DFT results

According to PET-MAD-S 1.6 (machine-learned potential), TaSb2VO10 in Amm2 (+2.25% biaxial strain in the (010) plane) has a volume per atom of 16.4 A^3/atom. At the r2SCAN+rVV10 level, YScGaN3 in Imm2 shows a volume per atom of 11.9 A^3/atom. At the MACE-MPA-0 (machine-learned potential) level, Lu2Hf2O7 pyrochlore shows a volume per atom of 12.7 A^3/atom. At the GGA-PBE level, ordered Si0.625Ge0.375 in P-43m ((111) biaxial strain, ε = +1.2%) shows a volume per atom of 22.0 A^3/atom. At the MACE-MPA-0 (machine-learned potential) level, Na2LaNdO4 in I-4m2 (+2% strain applied along the [110] axis) shows a volume per atom of 16.3 A^3/atom. According to GGA-PBE, ordered Hf0.5Ti0.5Ge in Pmn21 has a volume per atom of 17.4 A^3/atom. At the GGA-PBE level, ordered Mg0.5Zn0.5Se in P3m1 shows a volume per atom of 25.3 A^3/atom. At the GGA-PBEsol level, ZrTiO4 in I-4m2 (-0.5% uniaxial strain along [110]) shows a volume per atom of 12.8 A^3/atom. At the SevenNet-l3i5 (machine-learned potential) level, Cr3Si-type Nb3Sb shows a volume per atom of 18.7 A^3/atom. Experimentally, Nb3Sb (Pm-3n) has a volume of 18.24 Å³/atom (diffraction). At the WC level, K2AuAlI6 in P4/mmm shows a volume per atom of 37.4 A^3/atom. According to LDA, Ag2Hf2O5 in P4/mmm has a volume per atom of 13.5 A^3/atom. According to r²SCAN, KTlBr2 in P-3m1 has a volume per atom of 36.8 A^3/atom.